Calculated properties

formula & symmetry & measured & theory & bulk elastic modulus [GPa] \\
\hline
ordered Zr$_{0.75}$Ti$_{0.25}$Re$_2$ & P3m1 & - & DFT-PBEsol & 272 \\
MgCdZn$_2$O$_4$ & P3m1 & - & DFT-PBEsol & 127 \\
ordered Si$_{0.5}$Ge$_{0.5}$C & P4/mmm & - & RPBE & 191 \\
LiAgS & I4/mmm & - & SevenNet-0 (machine-learned potential) & 31 \\
Ti$_2$TaCo$_9$ & P4/mmm & - & EAM (force field) & 174 \\
Cs$_3$RbBr$_2$I$_2$ & I4mm & - & PET-OMat-S (machine-learned potential) & 11 \\
Ga$_8$Te$_4$SeS$_3$ & P3m1 & - & PET-OMat-S+D3(BJ) (machine-learned potential) & 30 \\
In$_2$S$_3$ & R-3c & In2S3 (I41/amd): bulk modulus 63 GPa (powder, high-pressure X-ray diffraction) & DFT (LDA) & 86 \\
ordered InP$_{0.5}$Sb$_{0.5}$ & P-4m2 & - & DFT-PBE & 46 \\
SnGe2O6 & C2 & - & SevenNet-l3i5 (machine-learned potential) & 30 \\
Zn$_6$SeTe$_5$ & C2 & - & Stillinger-Weber (force field) & 60 \\
BaZnOS & Cmcm & - & MACE-MPA-0 (machine-learned potential) & 61 \\